Computed values

Compound	Symmetry	System	Method	Remark	Result	observed
RuNiGe4	I4/mcm, no. 140	-	DFT-r2SCAN	-	lattice parameter a 5.861 angstrom; c 10.49 angstrom	-
Ag2CdSnTe4	I-42m, no. 121	I dopant on a Te site, 1 in 16	BLYP	-	computed HOMO-LUMO gap 0.000 eV	-
Cu2ZnIn2Se4S	Cm	-	MACE-MPA-0 (machine-learned potential)	-	cell volume per atom 24 Å³ per atom	-
Nb6NiCu(100)	I4/mmm, no. 139	9.3 Å film	WC	-	work function Φ 4.0 eV	-
MoVS3Se	Pmm2, no. 25	neutral Mo-on-vanadium antisite (next to 2 S and 4 Se), 24-atom cell, from the pure elements	rVV10	-	formation energy E_f 0.0 eV	-
InGaAl3P5	P1, no. 1	Cd dopant on an Al site (site 2 of 3), 1 in 12	r²SCAN+D3(BJ)-ATM	doubtful: it includes the strain energy of another functional's geometry	substitution energy 2.1 eV	-
Ti4As3	I-43d, no. 220	Zn dopant on an As site, 1 in 12	DFT-r2SCAN	-	lattice parameter a 7.663 angstrom; average nearest-neighbor distance at the 8-coordinate dopant site 2.696 angstrom; change in average atomic volume -0.211 %	-
Ba3InSe4Br	Fmmm, no. 69	Cl dopant on a Se site, 1 in 16	DFT-HSE06	-	computed largest energy gap near the Fermi level 1.774 eV; computed HOMO-LUMO gap 0.978 eV; net spin magnetization integrated over the cell 1 μ_B; maximum atom-resolved spin moment 0.241 μ_B	-
LaInO3(010)	P21/m, no. 11	6.1 Å film	DFT-HSE06	-	computed minimum vertical band gap 3.919 eV	-
orthorhombic KNbO3	-	Rb dopant on a K site, 1 in 6	DFT-r2SCAN	-	lattice parameter a 3.969 angstrom; length of lattice vector b 5.737 angstrom; c 5.767 angstrom; average nearest-neighbor distance at the 12-coordinate dopant site 2.871 angstrom; change in average atomic volume 0.903 %	-
SnPt3S2Se6	Pm, no. 6	atomically thin sheet, 1 layer	MS-B86bl	doubtful	conduction band minimum below the vacuum level 4.4 eV	-
Pt3Au	Cmmm, no. 65	-	DFT-r2SCAN	-	lattice parameter a 5.626 angstrom; length of lattice vector b 8.023 angstrom; c 2.804 angstrom	-
Ca3Pt8In	R3m	Cd substituting for In, 1 in 4	DFT-HSE06	doubtful: it includes the strain energy of another functional's geometry	substitution energy 0.1 eV	-
MgTe	-	thin (010)-oriented layer, about 14 Å thick, with Se for the outermost Te	HSE12	-	VBM depth below vacuum 6.3 eV	-
ZrSnPtS6	Cm	neutral Zr vacancy, 36-atom cell	DFT (LDA)	-	net spin magnetization integrated over the cell 0.000 μ_B; maximum atom-resolved spin moment 0.000 μ_B	-
ordered Cd0.375Zn0.625O	P3m1, no. 156	Ni dopant on a Zn site (site 5 of 5), 1 in 15	DFT-r2SCAN	doubtful: the moment doesn't fit the electron count, so bands are partly filled on this k-mesh	net spin magnetization integrated over the cell 2.125 μ_B; maximum atom-resolved spin moment 1.695 μ_B	-
AgInSe2	R-3m	(11-20) surface, 9.9 Å film	DFT-HSE06	doubtful: it includes the strain energy of another functional's geometry	surface formation energy 0.4 J m⁻²	-
BaCu2Se2	Pnma	(001) surface, 10.6 Å film	HSE12s	-	computed energy band gap 1.6 eV	bulk BaCu2Se2 (Pnma): band gap 1.63 eV (diffuse reflectance)
enargite-type Cu3SbS4	-	Si dopant on a S site (site 3 of 3), 1 in 16	DFT-r2SCAN	-	D(E) averaged from about 0.4 eV below to about 0.4 eV above E_F 0.354 states/eV per atom	-
YNiAl5	P4/mmm	Hf substituting for Y, 16.7% Hf	DFT-r2SCAN	-	lattice parameter a 4.182 angstrom; c 6.779 angstrom; average nearest-neighbor distance at the 12-coordinate dopant site 2.914 angstrom; change in average atomic volume -1.288 %	-
Hf2Mn3Ga	P63/mmc	-	SevenNet-l3i5 (machine-learned potential)	-	single-crystal elastic constant C44 16.84 GPa; VRH Poisson's ratio 0.410; isotropic aggregate V_P 4.221 km s⁻¹; transverse acoustic velocity v_T in polycrystalline form 1.649 km s⁻¹; Debye temperature Θ_D from the average sound velocity 227.1 K	-
Ti3Te2Se2	Pm	Br substituting for Se (site 2 of 4), 12.5% Br	DFT (LDA)	-	D(E) averaged from about 0.4 eV below to about 0.4 eV above E_F 0.611 states/eV per atom	-
Hf3Nb3CoSb2	P-62m, no. 189	-	DFT-r2SCAN	-	single-crystal elastic constant C33 248.0 GPa; single-crystal elastic constant C44 83.13 GPa; VRH Poisson's ratio 0.286; isotropic aggregate V_P 4.908 km s⁻¹; transverse acoustic velocity v_T in polycrystalline form 2.689 km s⁻¹; Debye temperature Θ_D from the average sound velocity 333.5 K	-
Pb2HgS3	C2/m, no. 12	-	DFT-PBEsol	doubtful: the gap is so narrow that the bands may be crossed or inverted	computed minimum vertical band gap 1.010 eV	-
Cu7Zn2	P-62m	neutral Cu vacancy (12-fold site), 27-atom cell, Zn-rich	DFT-r2SCAN	doubtful	formation energy E_f 0.8 eV	-
MgZn5S2Se4	Cm	neutral Zn vacancy (site 1 of 5), 24-atom cell	rev-vdW-DF2	doubtful	net spin magnetization integrated over the cell 0.270 μ_B; maximum atom-resolved spin moment 0.063 μ_B	-
SrPdSb	P63/mmc	(11-20) surface, 6.7 Å film	DFT-r2SCAN	-	D(E) averaged from about 0.4 eV below to about 0.4 eV above E_F 0.883 states/eV per atom	-
Pb3Sn2SeTe4(110)	I4/mmm, no. 139	9.5 Å film	DFT-HSE06	-	conduction band minimum below the vacuum level 3.7 eV	-
ScIr2Ga4(0001)	R-3m, no. 166	20.7 Å film	vdW-DF-cx	doubtful: it includes the strain energy of another functional's geometry	surface formation energy 1.6 J m⁻²	-
AuIn(10-10)	P63/mmc, no. 194	3.7 Å film	DFT-PBEsol	-	surface formation energy 0.7 J m⁻²	-
Ta3TiC2Sn2	P3m1, no. 156	neutral vacant C site (next to 6 Ta), 32-atom cell, from the pure elements	DFT-HSE06	doubtful: it includes the strain energy of another functional's geometry	formation energy E_f 2.1 eV	-
C	P6/mmm, no. 191	-	ωB97X	-	computed largest energy gap near the Fermi level 2.532 eV; computed HOMO-LUMO gap 2.532 eV	C (diamond, Fd-3m): band gap 5.3 eV (298 K)